Computed values

crystal, symmetry, system, theory, remark, result, lab value
K2LiOCl, P4/mmm, -, r2SCAN, -, average electron effective mass 0.47 m0, -
Co-Ni-Ag compound Co2Ni3Ag, P4/mmm, -, r2SCAN, -, average DOS within approximately ±0.2 eV of the Fermi level 0.807 states/eV per atom; degree of spin polarisation around EF -67.63 %; max. atomic spin moment ms 2.058 Bohr magnetons, -
La2Ge2Te, R-3m, -, LDA, -, atomic volume 26.7 A^3/atom, -
Zr5VC2N4, P-6m2, -, PET-OMAD-S (machine-learned potential), -, bulk modulus B 233 GPa, -
Ba4N2HI, R-3m, "+2.25% uniaxial strain along [0001], other dimensions held", r2SCAN, -, energy difference ΔE with respect to the unstrained lattice 2.622 meV atom⁻¹; uniaxial stress (tension positive) 1.327 GPa, -
Ba-Zn-Ga compound BaZnGa3, I-4m2, -, r2SCAN, -, ρ 6.207 g cm⁻³; average distance from each atom to its closest neighbor 2.808 angstrom; cell parameter a 4.503 angstrom; c 10.87 angstrom; average distance from the Ga site to the atoms in its nearest-neighbour shell 2.648 angstrom, -
YGaAl2N4 (yttrium gallium aluminum nitride), Pmm2, +1.2% uniaxial strain along [010], MACE-MPA-0+D3(BJ) (machine-learned potential), -, energy difference ΔE with respect to the unstrained lattice 0.718 meV atom⁻¹; uniaxial stress (tension positive) 1.483 GPa, -
Li3LaSb2 (lithium lanthanum antimonide), P-3m1, on the lattice of Li3LaBi2, HSE06, -, calculated minimum direct band gap 1.209 eV, -
ordered Si0.5Ge0.5, P4322, +1.2% uniaxial strain along [001], PBEsol, -, energy difference ΔE with respect to the unstrained lattice 1.038 meV atom⁻¹; uniaxial stress (tension positive) 1.319 GPa, -
W-Ta compound W2Ta, Cmcm, on the lattice of W2Mo, optB86b-vdW, -, calculated energy gap 0.00 eV, -
PbGeSi2O8, Immm, -, r2SCAN, -, atomic volume 9.7 A^3/atom, -
Ba2LuPO6, Fm-3m, -, LDA, doubtful: it includes the strain energy of another functional's geometry, formation energy -3.25 eV/atom, -
TaWSe2Te2, P3m1, -, r2SCAN+rVV10, -, ρ 9.019 g cm⁻³; average distance from each atom to its closest neighbor 2.631 angstrom; cell parameter a 3.493 angstrom; c 13.56 angstrom; average nearest-neighbor distance at the 6-coordinate Ta site 2.679 angstrom, -
ordered In0.25Ga0.75Sb, P-43m, -, PBEsol0, -, calculated minimum direct band gap 1.141 eV, "In0.25Ga0.75Sb (alloy, F-43m): band gap = 0.5 eV (polycrystal, 300 K, electrical and optical)"
Mn-Pd compound Mn3Pd2, P4/mmm, -, PBEsol+DMFT, not the ground state, largest persistent d-electron local moment in the paramagnet 3.929 Bohr magnetons; maximum instantaneous local moment of a d shell 4.019 Bohr magnetons, -
Ce2O2Te, P-3m1, -, LDA+U, -, total magnetic moment per atom 0.40 μB/atom, -
BaCaAu4Si4 (barium calcium gold silicide), Cmmm, -, PBEsol, -, atomic volume 19.6 A^3/atom, -
Mn2AuGe (manganese gold germanide), P4/mmm, -, WC, -, calculated energy gap 0.00 eV, -
Mn3HgTe4, P1, +3% uniaxial strain along [010], HSE12s, -, total magnetic moment per atom 0.00 μB/atom, -
Mg2Cu3As, R-3m, -, r2SCAN, without LO-TO splitting, highest optical phonon frequency at Γ 287 cm⁻¹, -
BeZn2S3 (beryllium zinc sulfide), P3m1, -, PBEsol, -, Debye temperature (elastic) 419.9 K, -
Rh-Ni compound Rh3Ni2, C2/m, -, LDA, -, atomic volume 12.1 A^3/atom, -
Zr2SiAsTe2, P-4m2, -, r2SCAN+D3(BJ), without LO-TO splitting, highest optical phonon frequency at Γ 343 cm⁻¹, -
Y4HfZr3Sb4 (yttrium hafnium zirconium antimonide), C2/m, -, HSE06, -, calculated energy gap 0.00 eV, -
La-Fe-Ga compound LaFeGa5, P4/mmm, -, HSE06, not the ground state; doubtful, atomic volume 18.6 A^3/atom, -
Co4Al3Ge (cobalt aluminum germanide), Pmmm, -, rVV10, doubtful: it includes the strain energy of another functional's geometry, formation energy -0.44 eV/atom, -
β-GaS, P63/mmc, -, r2SCAN, -, calculated minimum direct band gap 2.289 eV, smallest direct gap = 2.92 eV (modulated reflectance at room temperature)
CaTlO6Cl, P312, -, GAM, doubtful, hole effective mass (harmonic mean over directions) 6.209 m0, -
Sc-Co compound Sc4Co, P-1, -, LDA, -, average DOS within approximately ±0.4 eV of the Fermi level 1.245 states/eV per atom, -
SnGeSi, C2/m, -2.4% biaxial strain in the (100) plane, PET-OMAD-S (machine-learned potential), without LO-TO splitting, highest optical phonon frequency at Γ 459 cm⁻¹, -
chalcopyrite CuGaTe2, -, -, vdW-DF-C09, -, calculated energy gap 0.40 eV, band gap = 1.18 eV (chalcopyrite)
Mg-Cd-Cu compound MgCdCu, P4/nmm, -, HSE06, -, calculated energy gap 0.00 eV, -